compound & space group & system & expt. & method & remark & average volume per atom [Å3/atom] \\
\hline
orthorhombic MoRh2Pt & Pmm2 & +0.75% uniaxial strain parallel to [010] & - & MACE-MPA-0 (machine-learned potential) & - & 14.8 \\
hexagonal lithium borocarbide & P63/mmc & - & - & r2SCAN & - & 7.6 \\
HfRu5Si4 & P4/mmm & - & - & PBEsol & - & 13.1 \\
Mg4Ta2O9 & P-3 & - & Mg4Ta2O9 (P-3c1): volume 10.82 Å³/atom (diffraction) & PBEsol & - & 11.2 \\
cubic Ba2RuZnO6 & Fm-3m & - & - & MACE-MPA-0 (machine-learned potential) & not the ground state & 13.8 \\
monoclinic Ir2Ga5 & C2/c & -2% uniaxial strain parallel to [010] & - & PBEsol & - & 15.8 \\
orthorhombic Sn2HgSeTe2 & Imm2 & - & - & vdW-DF-cx & - & 29.0 \\
trigonal HfPt2S2Se4 & P3m1 & P = 1 GPa & - & r²SCAN+D3(BJ) & - & 21.2 \\
C8H12N4 & P-1 & - & volume 9.86 Å³/atom (183 K, diffraction) & r²SCAN+D3(BJ) & - & 9.3 \\
trigonal SrBi2O6 & P-31m & +1% uniaxial strain parallel to [11-20] & unstrained SrBi2O6 (P-31m): volume 15.77 Å³/atom (diffraction) & PBEsol & - & 16.1 \\
hexagonal Na4SrCS & P-6m2 & - & - & r2SCAN & - & 23.4 \\
orthorhombic calcium zirconate & - & P = 12 GPa & CaZrO3 (Pnma) at ambient pressure: volume 12.87 Å³/atom (diffraction) & MACE-MPA-0 (machine-learned potential) & - & 12.4 \\
monoclinic C4H7I2NS2 & Cc & P = 10 GPa & C4H7I2NS2 (Cc) at ambient pressure: volume 15.58 Å³/atom (293 K, diffraction) & PBEsol+D3 & - & 10.5 \\
tetragonal Co6LiZnGa4 & I4/mmm & (100)-plane biaxial strain: -0.5% & - & SevenNet-l3i5 (machine-learned potential) & - & 11.7 \\
VPt4Ge3 & I4/mmm & - & - & PET-OMat-S (machine-learned potential) & - & 16.0 \\
tetragonal diplatinum silicide & I4/mmm & (100)-plane biaxial strain: +2.4% & unstrained Pt2Si (I4/mmm): volume 15.49 Å³/atom (diffraction) & SCAN+rVV10 & - & 15.2 \\